DFT results

[DFT-PBEsol] orthorhombic calcium difluoride(001), 7.0 Å thick film: EA = 1.27 eV
[HSE06@PBE] zincite (zinc(II) oxide), (10-10) surface plane, 5.6 Å thick film: EA = 4.37 eV; vs observed: electron affinity = 4.6 eV ((10-10) face)